First-principles data

Crystal, Symmetry, System, Functional, Remark, Result, experiment
Al₁₆Mn₇Cr₃, "R3m, rhombohedral", -, DFT (PBE), -, length of lattice vector a 12.67 Å; c lattice constant 7.770 Å, -
VFeBa₃O₇, "I4mm, tetragonal", -, DFT (r2SCAN), -, largest atomic spin magnetic moment 3.870 μ_B, -
Mo4CP2, P-62m, -, DFT (PBEsol), -, formation enthalpy -0.4 eV/atom, -
Zn₂SeTe, "R3m, rhombohedral", uniaxially strained by +2% along [0001], DFT (r2SCAN), -, lowest zone-centre optic mode frequency (negative when imaginary) 50.56 cm⁻¹, -
InLiBr₂I₂, "P2/m, monoclinic", (100) in-plane biaxial strain of +1%, HSE06@PBE, -, calculated minimum direct energy gap 2.596 eV, -
Mg2Ge2N3Cl3, R3, +2.4% biaxial strain in the (10-10) plane, hybrid DFT (HSE06), -, calculated minimum direct energy gap 2.948 eV, -
ottemannite tin sesquisulfide, "Pnma, orthorhombic", (010) in-plane biaxial strain of +1%, DFT (LDA), -, average volume per atom 22 Å³/atom, unstrained Sn2S3 (Pnma): volume = 23.34 Å³/atom (diffraction)
T′-phase lanthanum cuprate, -, uniaxially strained by +1% along [100], DFT (PBEsol), doubtful, D(E) averaged from about 0.2 eV below to about 0.2 eV above EF 0.137 states/eV per atom, -
GeSi₃, "Fmm2, orthorhombic", (100) in-plane biaxial strain of -1%, DFT (PBE), -, "elastic strain energy 2.294 meV atom⁻¹; average in-plane normal stress (+ tensile, − compressive) -1.639 GPa", -
BiSb3S6, -, "sheet, +1% uniaxial strain in its plane, at right angles to a shortest lattice vector", DFT (PBE), -, calculated minimum direct energy gap 1.575 eV, -
AlYIn₂N₄, "Cm, monoclinic", -, RPBE, -, electron effective mass 0.15 mₑ, -
GeSi5N8, R-3m, +2.4% biaxial strain in the (0001) plane, DFT (PBE), -, calculated electronic band gap 2.0 eV, -
wurtzite gallium phosphide, -, -, SCAN, doubtful: it includes the strain energy of another functional's geometry, ΔE relative to the ZB phase 9.41 meV atom⁻¹, -
Co2RhAl3, P4/mmm, -, DFT (PBE), -, average volume per atom 12 Å³/atom, -
tantalum pentoxide, "C2/m, monoclinic", -, PET-OMat-S (machine-learned potential), -, average volume per atom 19 Å³/atom, Ta2O5 (Pmmm): volume = 12.73 Å³/atom (diffraction)
Sn₂Pb₃S₄Se, "Cm, monoclinic", -, DFT (PBE), -, "length of lattice vector a 7.336 Å; cell length b 4.232 Å; c lattice constant 17.49 Å; density 6.585 g/cm³; mean NN distance 2.926 Å; ∠(a, c) of the conventional cell 97.90 deg", -